Computed values

Task: estimate the r²SCAN+SOC result for the (110) surface of MgSc2Fe [P4/mmm] (4.4 Å film).
Answer: magnetic moment 0.29 μB per atom

Task: estimate the PET-OMat-S (machine-learned potential) result for Fe2Ni3Cu(110) [P4/mmm] (7.0 Å film).
Answer: surface energy 2.32 J/m²

Task: estimate the SCAN0 result for ST12 silicon.
Answer: computed band gap 2.51 eV
Experiment gives Si (diamond cubic, Fd-3m) a band gap of 1.12 eV (300 K, absorptance spectroscopy with Tauc analysis).

Task: estimate the hybrid DFT (HSE06) result for zinc-site gallium in orthorhombic perovskite zinc metagermanate (1 in 8) (remark: doubtful: it includes the strain energy of another functional's geometry).
Answer: substitution energy 1.45 eV

Q: What does HSE12 give for Cr3Rh4(001) [C2/m] (11.6 Å film)?
A: The density of states within about 0.2 eV of the Fermi level is 0.686 states/eV per atom.

Q: What does DFT (LDA) give for In substituting for Pd (next to 2 Pd, 6 Ru and 4 Ta) in Ta2Ru3Pd3 [Pmmm] (1 in 12)?
A: The density of states within about 0.4 eV of the Fermi level is 0.706 states/eV per atom.

Q: What does AM05 give for Ag3AuSn4Sb4 [P-43m]?
A: The formation energy is 0.02 eV per atom.

Q: What does r²SCAN+D3(BJ)+SOC give for Pt5Cu6Zn(001) [Immm] (5.7 Å film)?
A: The work function is 5.17 eV.

Q: What does DFT (r2SCAN) give for RaCd2As2(11-20) [P-3m1] (9.1 Å film)?
A: The surface energy is 0.55 J/m².

Q: What does DFT (r2SCAN) give for Ta2AlC MAX phase(11-20) (7.7 Å film)?
A: The work function is 3.79 eV.

Task: estimate the DFT (PBEsol) result for antimony-site tungsten (site 2 of 2) in In4Sb3Se [I-42m] (1 in 12).
Answer: substitution energy 5.00 eV

Task: estimate the HSE06+D3(BJ) result for Sb substituting for S (site 5 of 5) in W2Mo2S5Se3 [Cm] (10% Sb) (remark: doubtful: a hybrid seldom loses a moment, so this one has probably kept a false state from its start).
Answer: computed widest gap near the Fermi level 1.071 eV, computed gap between filled and empty levels 0.000 eV, net spin moment of the cell 0.000 μB and largest spin moment on one atom 0.001 μB